DFT results

With HSE06+D3(BJ), we obtain for 2H-copper(I) gallium oxide (P6₃/mmc, no. 194) (-1.5% biaxial strain in the (0001) plane, other dimensions held) a calculated Eg (direct) of 3.676 eV. In experiments on CuGaO2 (Pna21), the optical gap is 1.47 eV (at an unstated temperature, by diffuse reflectance, on a powder).
With r2SCAN, we obtain for a 2D sheet of Bi₄GeSnTe₈ (+1.2% biaxial strain in its plane) a calculated Eg (direct) of 1.069 eV.
Calculations on InSbSe2Te (R3m) with LDA yield a lowest Γ-point phonon frequency excluding acoustic modes (imaginary reported as negative) of 47.83 cm^-1.
Calculations on AlB₃P₄ (Pmm2, no. 25) with r2SCAN (remark: doubtful: it includes the strain energy of another functional's geometry) yield a formation energy from the elements of 0.01 eV atom⁻¹.
Calculations on BiBrHg₂ (P3m1, no. 156) with MACE-MPA-0 (machine-learned potential) yield an atomic volume of 33.7 Å³ per atom.
With HSE06@PBE, we obtain for Li6NCl3 (I4/m) a calculated Eg (direct) of 3.752 eV.
Calculations on cubic calcium ruthenium trioxide (Pm3̄m, no. 221) with PBE (remark: not the ground state) yield an atomic volume of 12.1 Å³ per atom. When CaRuO3 (Pnma) is measured, the volume is 11.29 Å³/atom (diffraction).
With HSE06@PBE, we obtain for CdZnSSe (P3m1) (+0.75% biaxial strain in the (0001) plane) a calculated band gap of 1.67 eV. In the lab, Cd0.5Zn0.5S0.5Se0.5 (wurtzite, P63mc) shows a band gap of 2.43 eV (film, 300 K, optical transmission).
With PBEsol, we obtain for CoSiTi (P6̄2m, no. 189) (+2% uniaxial strain along [1-100]) a density of states N(E) averaged over approximately EF ± 0.2 eV of 0.788 states/eV per atom, a total energy per atom referenced to zero strain of 3.786 meV per atom and a stress along the uniaxial loading direction (positive for tension) of 4.757 GPa.
Calculations on hP12-tungsten diboride (-1% biaxial strain in the (10-10) plane) with PBE yield a density of states N(E) averaged over approximately EF ± 0.4 eV of 0.272 states/eV per atom, a total energy per atom referenced to zero strain of 4.502 meV per atom and an average of the two in-plane principal stresses (tension taken as positive) of -7.751 GPa.
Calculations on Cd₃S₅SeZn₃ (Pmm2, no. 25) with PBEsol yield an atomic volume of 18.2 Å³ per atom.
With r2SCAN, we obtain for Hf₂NbO₈W (Cm, no. 8) (on the lattice of NbWTi2O8) a mean nearest-neighbour (NN) spacing of 1.958 Å and a ⟨dNN⟩ (Hf site, 6-fold coordination) of 2.001 Å.
Calculations on Zr2S3Te (Pmn21) (-3% biaxial strain in the (010) plane, other dimensions held) with LDA yield a density of states N(E) averaged over approximately EF ± 0.4 eV of 0.438 states/eV per atom, a total energy per atom referenced to zero strain of 23.08 meV per atom and an average of the two in-plane principal stresses (tension taken as positive) of -5.508 GPa.
Calculations on K2VNbO6 (Fm-3m) with WC (remark: doubtful) yield a hole effective mass mh* harmonically averaged over directions of 1.445 m_0.
Calculations on AgBiClP (Pmn2₁, no. 31) with PBEsol yield an a of 4.073 Å, a lattice parameter b of 10.51 Å, a unit cell dimension c of 4.338 Å, a D_calc of 6.856 g/cm3 and a mean nearest-neighbour (NN) spacing of 2.524 Å.
Calculations on Fe2NiPtB4 (Pm) (-1% biaxial strain in the (001) plane) with SevenNet-l3i5 (machine-learned potential) yield a total energy per atom referenced to zero strain of 2.182 meV per atom and an average of the two in-plane principal stresses (tension taken as positive) of -3.909 GPa.
With PBE, we obtain for CoMn₃ (P4/mmm, no. 123) (+1% biaxial strain in the (001) plane) (remark: doubtful) an a of 4.093 Å, a unit cell dimension c of 2.823 Å, a D_calc of 7.853 g/cm3, a mean nearest-neighbour (NN) spacing of 2.486 Å, a min. Mn–1NN distance of 2.486 Å and a distance from manganese to the furthest atom in its first coordination sphere of 2.486 Å.
With PBE+D3(BJ), we obtain for Cr4SeTe3 (P4mm) (remark: not the ground state) an atomic volume of 20.2 Å³ per atom.
Calculations on Al₄SSe₃ (P3m1, no. 156) with rev-vdW-DF2 yield an effective mass of electrons of 0.79 m_0.
Calculations on HgZnTe2 (P3m1) (+1.5% biaxial strain in the (0001) plane, other dimensions held) with PBE yield a calculated band gap of 0.00 eV.
Calculations on ZrSe₂ (zirconium(IV) selenide) (Fm3̄m, no. 225) with r2SCAN+D3(BJ) yield an atomic volume of 23.4 Å³ per atom.
With PBEsol, we obtain for Al₃C₃Sc (P6₃/mmc, no. 194) (-1% uniaxial strain along [0001]) a total energy per atom referenced to zero strain of 1.114 meV per atom and a stress along the uniaxial loading direction (positive for tension) of -3.033 GPa.
Calculations on Hf3MoN2 (Amm2) with PBEsol yield a formation energy from the elements of -1.17 eV atom⁻¹.
Calculations on AlBi₂O₆Ru (P4/mmm, no. 123) with revTPSS yield a spin polarization near the Fermi level of -26.63 % and a maximum local spin moment of 0.780 μ_B.